Calculated properties

| formula | space group | case | theory | remark | ionization energy [eV] | experiment |
|---|---|---|---|---|---|---|
| alpha-quartz SiO2 | P3221 | (0001) surface, 10.9 Å film | r2SCAN | - | 8.7 | SiO2 (amorphous): ionisation energy = 9.4 eV |
| Cr3AlO4Cl4 | - | neutral O vacancy (next to 4 Cr) in a sheet, cell size N_atoms = 24 | LDA | doubtful | 5.6 | - |
| anatase titanium(IV) oxide (110) surface | I41/amd, #141 | film thickness 8.0 Å | PBE | - | 6.9 | TiO2 (anatase, I41/amd): ionisation energy = 7.3 eV (valence band maximum relative to vacuum) |
| In2AlPAs2 (010) surface | Imm2, #44 | film thickness 18.7 Å | SCAN | - | 5.2 | - |
| AlTaO4 | C2/m | (001) surface, 12.3 Å film | PBEsol | - | 6.9 | - |
| Ga2AlN3 (11-20) surface | P3m1, #156 | film thickness 9.5 Å | r2SCAN+rVV10 | - | 5.9 | - |
| Ga3P2As (010) surface | Imm2, #44 | film thickness 5.8 Å | PBEsol | - | 5.1 | - |
| gallium monophosphide (GaP) | - | (110) slab, film thickness 11.5 Å | LDA | - | 5.5 | ionisation energy = 6.01 eV ((110) face) |
| NaMgF3 | Pnma | (100) surface, 11.0 Å film | PBE | - | 7.8 | - |
| CdZnO2 | R3m | (11-20) surface, 5.0 Å film | PBEsol | - | 5.7 | - |
| In6AsP2Sb3 | P31m | (10-10) surface, 6.7 Å film | PBE | - | 5.0 | - |
| β-trisilicon tetranitride (0001) surface | - | film thickness 5.8 Å | HSE06 | - | 7.0 | - |
| ordered In0.5Ga0.5As0.5P0.5 (010) surface | Pmc21, #26 | film thickness 21.5 Å | PBE | - | 4.8 | - |
| Ga3Al2PSb4 | Imm2 | (100) surface, 8.5 Å film | PBE | - | 4.6 | - |
| ordered CdS0.5Se0.5 (11-20) surface | P3m1, #156 | film thickness 8.6 Å | revTPSS | - | 6.0 | - |
| ordered ZnS0.5Se0.5 (11-20) surface | R3m, #160 | film thickness 5.8 Å | LDA | - | 6.0 | - |
| cadmium germanium nitride (CdGeN2) | P3m1, #156 | (11-20) slab, film thickness 9.8 Å | PW91 | - | 4.8 | - |
| TlSe-type InTlTe2 (101) surface | - | film thickness 10.8 Å | PBEsol | doubtful: the cells may differ in a second way, such as a distortion that only some of them made, so their differences needn't come from the stated change | 4.6 | - |
| ordered Hf0.5Zr0.5O2 (100) surface | Pmmn, #59 | film thickness 5.3 Å | PBE | - | 4.6 | - |
| Si3H | - | 2D form, H → Br in the outermost H layer | HSE06 | - | 5.8 | - |
| ordered AlAs0.5Sb0.5 (11-20) surface | P3m1, #156 | film thickness 8.4 Å | PBE+D3 | - | 5.2 | - |
| cuprite-type disilver oxide (111) surface | - | film thickness 8.1 Å | LDA | - | 5.5 | - |
| ordered GaP0.5As0.5 (11-20) surface | P3m1, #156 | film thickness 3.9 Å | PBEsol+D3(BJ) | - | 5.6 | - |
| AgBiPI (11-20) surface | R3m, #160 | film thickness 8.1 Å | PBEsol+D3(BJ) | - | 4.9 | - |